First-principles data

DFT-LDA predicts that a neutral Br-site vacancy (next to 2 Ge and 1 Pb) in a sheet of PbGe2Br6 (periodic cell with 27 atoms) has an electron work function of 4.98 eV. r²SCAN gives a neutral Sc vacancy (site 3 of 6) in MgSc3N (P1) (30-atom cell) an average outward movement of the atoms coordinating the defect site of -0.025 Å and a max. displacement of host atoms of 0.283 Å. HSE predicts that the (11-20) surface plane of CsKCd2Sb2 (P-3m1) (9.6 Å thick film) has a conduction band minimum below the vacuum level of 2.61 eV. rVV10 predicts that Bi3Sb3S4Te5 (P1) has a calculated widest gap in the density of states around E_F of 0.436 eV and a calculated ε(lowest unoccupied) − ε(highest occupied) of 0.436 eV. r²SCAN+D3(BJ) gives Hf3Ta2S2Se8 (Cm) a length of lattice vector a of 22.40 Å, a length of lattice vector b of 3.607 Å and a cell parameter along the c axis of 8.864 Å. HSE gives the (11-20) surface plane of AuIn2SnBi (P3m1) (6.8 Å thick film) an electron work function of 3.96 eV. DFT-LDA gives Co substituting for C in SiC2N4 (Pn-3m) (1 in 16) (remark: doubtful: it includes the strain energy of another functional's geometry) a substitution energy of 3.81 eV. r²SCAN predicts that a film with its surfaces parallel to the (010) planes of SrCaGa2 (~8 Å thick, indexed on the ordered crystal's axes, outermost Ca replaced by Ba) has a calculated energy band gap of 0.00 eV. HSEsol predicts that a neutral Ru vacancy in SrRuO3 (R-3c) (30-atom cell) has a net spin magnetisation per cell of 14 μB and a maximum local spin moment of 1.644 μB. GGA-PBEsol predicts that substitutional Ta on the Y site (site 2 of 2) in Y3Pd12In (P4/mmm) (sublattice concentration 1/6) has a substitution energy of 0.77 eV. GGA-PBEsol gives BaRhZn2 (R3m) a single-crystal elastic constant C13 of 23.93 GPa, a single-crystal elastic constant C33 of 84.32 GPa, a single-crystal elastic constant C44 of 10.56 GPa, a ν_VRH of 0.345, a longitudinal sound velocity v_l (polycrystalline) of 3.504 km/s and a transverse wave speed c_T in a polycrystalline solid of 1.702 km/s. mBEEF predicts that substitutional Ba on the Cs site in Cs2CaCd2Te4 (P-1) (sublattice concentration 1/8) (remark: doubtful: it includes the strain energy of another functional's geometry) has a substitution energy of 0.17 eV. GGA-PBEsol predicts that a neutral Se-site vacancy (next to 3 In and 1 Sn) in MgSnIn4Se8 (R3m) (periodic cell with 28 atoms) has an average DOS within approximately ±0.4 eV of the Fermi level of 0.119 states/eV per atom. GGA-PBEsol predicts that the (11-20) surface plane of KUF6 (R-3) (3.8 Å thick film) has a calculated energy band gap of 0.77 eV. r²SCAN+rVV10 predicts that substitutional Al on the Sn site (9-fold site) in Ca2NiSn2 (C2/m) (sublattice concentration 1/12) has a substitution energy of 1.11 eV. r²SCAN predicts that a neutral Al-site vacancy (site 2 of 4) in Sc3InAl4N8 (Cm) (periodic cell with 32 atoms) has an average outward movement of the atoms coordinating the defect site of 0.130 Å and a max. displacement of host atoms of 0.169 Å. HSE predicts that a 2D form of HBiSe2O6 (remark: doubtful) has a conduction band minimum below the vacuum level of 1.77 eV. r²SCAN predicts that a neutral Mg-site vacancy in BaCa6Mg2 (P4/mmm) (relative to the pure elements, supercell of 36 atoms) has a formation energy of 0.29 eV. r²SCAN predicts that Ta2Rh (I4/mcm) has a length of lattice vector a of 6.282 Å, a cell parameter along the c axis of 5.178 Å, a density of 15.11 g/cc, an average nearest-neighbor distance ⟨d_NN⟩ of 2.664 Å and a minimum atomic pair distance r_min of 2.589 Å. HSE gives Mn3SnC (Pm-3m) a maximum local spin moment of 2.984 μB. When Mn3SnC (Pm-3m) is measured, the ordered moment is 2.4 μB (cubic antiperovskite, powder, for Mn, neutron diffraction). SCAN gives B2 CoAl (Pm-3m) an average DOS within approximately ±0.4 eV of the Fermi level of 0.461 states/eV per atom. SevenNet-0 (machine-learned potential) gives scandium nickel borocarbide (I4/mmm) an average volume per atom of 10.1 Å3/atom. r²SCAN predicts that orthorhombic perovskite scandium orthoaluminate has a bulk modulus of 229 GPa. Experimentally, ScAlO3 (Pnma) has a bulk modulus of 218 GPa (GdFeO3-type perovskite, isothermal, from high-pressure compression). r²SCAN gives substitutional Na on the Zr site (8-fold site) in Zr5CuSb3 (P63/mcm) (sublattice concentration 1/20) a substitution energy of 1.47 eV. SevenNet-0 (machine-learned potential) gives Y2RhAl4Ge2 (I4/mmm) an average volume per atom of 19.4 Å3/atom. HSE predicts that KLa2TaO6 (R3) has a calculated widest gap in the density of states around E_F of 5.220 eV and a calculated ε(lowest unoccupied) − ε(highest occupied) of 5.220 eV. r²SCAN predicts that a neutral W vacancy (next to 6 Mo and 2 W) in Nb2W3Mo2 (R-3m) (28-atom cell, from the pure elements) has a formation energy of 4.92 eV. PET-MAD-S 1.6 (machine-learned potential) gives Cs2TaBr4I2 (I4/mmm) an average volume per atom of 38.0 Å3/atom. optPBE-vdW predicts that a film with its surfaces parallel to the (001) planes of Pd8Al (thickness ~8 Å, In replacing the outermost Al atoms) has an electron work function of 5.19 eV. HSE12s predicts that Au5Ag6Sn (Immm) has a calculated energy band gap of 0.00 eV. optB88-vdW gives the (010) surface plane of Sr2ZnGeN (P21/m) (9.4 Å thick film) (remark: doubtful: it includes the strain energy of another functional's geometry) a surface energy per unit area of 0.99 J/m^2. GGA-PBEsol gives lanthanum monoxide (I-43m) an average DOS within approximately ±0.2 eV of the Fermi level of 0.740 states/eV per atom.